DFT results

Q: What does sX-LDA give for S3 Se3 Sn2 Zr1 in P3m1?
A: The atomic volume is 23.7 Å^3/atom.

Task: estimate the LDA result for Al3 As4 In2 P1 in I$\bar{4}$m2.
Answer: C$_{13}$ 54.14 GPa, C$_{33}$ 100.8 GPa, C$_{44}$ 47.26 GPa, ν$_{VRH}$ 0.279, theoretical Vickers hardness (H$_v$, empirical model) 5.550 GPa and polycrystalline longitudinal sound velocity 5.170 km s⁻¹

Q: What does PET-OMat-S (machine-learned potential) give for barium hexafluorozirconate (BaZrF$_6$) in Cmme (+3% (001) biaxial strain, out-of-plane dimension fixed)?
A: The wavenumber of the lowest-lying optical phonon at the Brillouin zone centre (negative if imaginary) is 32.49 cm⁻¹.

Q: What does HSE06 give for LiIrNiGa in Imm2?
A: The atomic volume is 12.1 Å^3/atom.

Q: What does HSE06 give for titania (TiO$_2$) in C2/m?
A: The calculated lowest direct band-gap energy E$_{dir}$ is 4.263 eV.
Experimentally, TiO2 (anatase, I41/amd) has a smallest direct gap of 3.98 eV (experiment quoted from earlier work).

Q: What does PET-OMAD-S (machine-learned potential) give for zinc silicon nitride (ZnSiN$_2$) in I$\bar{4}$2d (-1.2% (001) biaxial strain)?
A: The atomic volume is 10.1 Å^3/atom.

Task: estimate the r2SCAN+D3(BJ) result for Mg5 O1 Se4 in I$\bar{4}$m2.
Answer: enthalpy of formation -1.66 eV atom⁻¹

Task: estimate the PET-MAD-S 1.6 (machine-learned potential) result for NiAs-type aluminum arsenide in P6$_3$/mmc (-1.2% (0001) biaxial strain).
Answer: atomic volume 17.9 Å^3/atom
Experimentally, unstrained AlAs (F-43m) has a volume of 22.67 Å³/atom (diffraction).

Q: What does r2SCAN-L give for Ag1 Cd1 Cl3 in P$\bar{3}$1m?
A: The calculated lowest direct band-gap energy E$_{dir}$ is 2.615 eV.

Task: estimate the r2SCAN result for Al1 Fe1 Mn1 Mo1 in P4mm (+3.6% (100) biaxial strain, out-of-plane dimension fixed).
Answer: wavenumber of the lowest-lying optical phonon at the Brillouin zone centre (negative if imaginary) 121.7 cm⁻¹

Q: What does r2SCAN+D3(BJ) give for Hf2 S10 Sn3 in P$\bar{3}$m1 (+3.6% shear deformation between [11$\bar{2}$0] and [0001])?
A: The ⟨d$_{NN}$⟩ is 2.553 angstrom, the d$_{min}$(Sn–first shell) is 2.560 angstrom and the maximum distance from Sn to its first-shell neighbors is 2.571 angstrom.

Task: estimate the r2SCAN+D3(BJ) result for Sn3S2Se4 in Cm (+1% biaxial strain in the (001) plane).
Answer: wavenumber of the lowest-lying optical phonon at the Brillouin zone centre (negative if imaginary) 53.73 cm⁻¹

Q: What does r2SCAN give for Ca1 Mg1 Te2 in R$\bar{3}$m?
A: The C$_{13}$ is 27.60 GPa, the C$_{33}$ is 81.09 GPa, the C$_{44}$ is 28.94 GPa, the ν$_{VRH}$ is 0.248, the polycrystalline longitudinal sound velocity is 4.236 km s⁻¹ and the polycrystalline transverse sound velocity is 2.451 km s⁻¹.

Q: What does PBEsol give for Al3 Ba2 Ga1 O8 in P1?
A: The calculated E$_{gap}$ is 3.99 eV.

Q: What does r2SCAN give for Al1 Ga1 N1 P1 in Cc (remark: doubtful)?
A: The harmonic mean of the directional hole effective masses is 0.445 mₑ.

Q: What does SevenNet-l3i5+D3(BJ) (machine-learned potential) give for Be4 S5 Zn1 in R3m?
A: The enthalpy of formation is -1.07 eV atom⁻¹.

Q: What does r2SCAN give for Al1 Ga1 In4 P6 in P3m1?
A: The wavenumber of the lowest-lying optical phonon at the Brillouin zone centre (negative if imaginary) is 38.08 cm⁻¹, the mean phonon thermal conductivity κ$_{ph}$ at a temperature of 300 K is 31.93 W/m-K, the κ$_{ph}$(300 K) perpendicular to the c axis is 35.64 W/m-K and the isotopically pure lattice thermal conductivity κ$_{pure}$ at 300 K, averaged over x, y and z is 32.20 W/m-K.

Q: What does PET-OMat-S (machine-learned potential) give for SrZn2GaSi in I4mm (remark: without LO-TO splitting)?
A: The highest Γ-point phonon frequency is 293 cm⁻¹.

Task: estimate the PBEsol result for Pt3 Si3 Ti2 Zr1 in P3m1.
Answer: atomic volume 17.3 Å^3/atom

Q: What does LDA give for TiSe2 in P42/mnm (remark: without LO-TO splitting)?
A: The highest Γ-point phonon frequency is 328 cm⁻¹.

Task: estimate the HSE06 result for Ra2ZnWO6 in Fm-3m.
Answer: calculated lowest direct band-gap energy E$_{dir}$ 4.622 eV, harmonic mean of the directional hole effective masses 1.050 mₑ, Voigt–Reuss–Hill shear modulus 47.53 GPa, Hill-averaged Young's modulus 127.3 GPa, C$_{11}$ 155.2 GPa and C$_{12}$ 120.3 GPa

Q: What does HSE06 give for Ga1 Ir2 Sc1 in Fm$\bar{3}$m (+1% (110) biaxial strain)?
A: The calculated E$_{gap}$ is 0.00 eV.

Q: What does DD-PBE0 give for PbSiTeO6 in P312 (on the lattice of PbGeTeO6)?
A: The calculated E$_{gap}$ is 4.07 eV.

Q: What does PBEsol give for Zr2PtS3Se3 in P3m1 (remark: doubtful: the gap is so narrow that the bands may be inverted)?
A: The electron band mass is 0.54 mₑ.

Q: What does r2SCAN give for indium monotelluride (InTe) in Fm$\bar{3}$m (+4.5% shear deformation between [001] and [110])?
A: The ⟨d$_{NN}$⟩ is 3.115 angstrom, the d$_{min}$(Te–first shell) is 3.115 angstrom and the maximum distance from Te to its first-shell neighbors is 3.115 angstrom.

Q: What does r2SCANh give for indium monoxide (InO) in I4/mmm?
A: The calculated E$_{gap}$ is 1.64 eV.

Q: What does r2SCAN give for Sc6AlN7 in Immm?
A: The wavenumber of the lowest-lying optical phonon at the Brillouin zone centre (negative if imaginary) is -100.0 cm⁻¹.

Task: estimate the PET-OMAD-S (machine-learned potential) result for Ta6Cu3Ag in Amm2.
Answer: Voigt–Reuss–Hill shear modulus 51.27 GPa, Hill-averaged Young's modulus 140.2 GPa, ν$_{VRH}$ 0.367, polycrystalline longitudinal sound velocity 4.098 km s⁻¹, polycrystalline transverse sound velocity 1.878 km s⁻¹ and Debye temperature (elastic) 251.0 K

Q: What does MACE-MPA-0 (machine-learned potential) give for Al4 Cd1 P4 Se1 in R3m?
A: The wavenumber of the lowest-lying optical phonon at the Brillouin zone centre (negative if imaginary) is 43.56 cm⁻¹.

Q: What does PBEsol+DMFT give for SRO (SrRuO$_3$) in I4/mcm (-0.5% (110) biaxial strain)?
A: The calculated E$_{gap}$ is 0.00 eV.
Measurements on unstrained SrRuO3 (phase not stated) find a band gap of 0 eV (metallic, no gap).

Q: What does HSE06 give for In1 O2 S1 Zr4 in P$\bar{6}$m2 (remark: doubtful: it includes the strain energy of another functional's geometry)?
A: The enthalpy of formation is -1.68 eV atom⁻¹.

Q: What does PBEsol give for La2PtPd in Fm-3m?
A: The electronic density of states near the Fermi level (within about 0.2 eV) is 0.809 states/eV per atom, the mean Fermi speed is 5.348 10⁵ m/s, the Voigt–Reuss–Hill shear modulus is 17.24 GPa, the Hill-averaged Young's modulus is 48.55 GPa, the C$_{11}$ is 119.4 GPa and the C$_{12}$ is 72.43 GPa.